Computed values

CrBe2Ac3O8 [P-3m1]
functional: HSE
computed band gap: 5.21 eV

ScBa2HO3 [I4mm]
functional: HSE
computed band gap: 5.01 eV

BiO2 [Pmc2_1]
functional: r²SCAN
computed band gap: 1.07 eV
experimental value: BiO2 (C2/c): optical gap 2.0 eV (at an unstated temperature)

BaCuSe2O8 [P-1]
functional: r2SCAN+U
computed band gap: 2.33 eV

Ba6AsP2O [P2_1/c]
functional: HSE
computed band gap: 0.00 eV

Ti3Rb2O7 [P2_1/m]
functional: HSE
computed band gap: 4.68 eV

Np2PaK3O9 [P-3m1]
functional: HSE
computed band gap: 2.93 eV

DyNaFr2I6 [Fm-3m]
functional: HSE
remark: 4f levels left out
computed band gap: 4.22 eV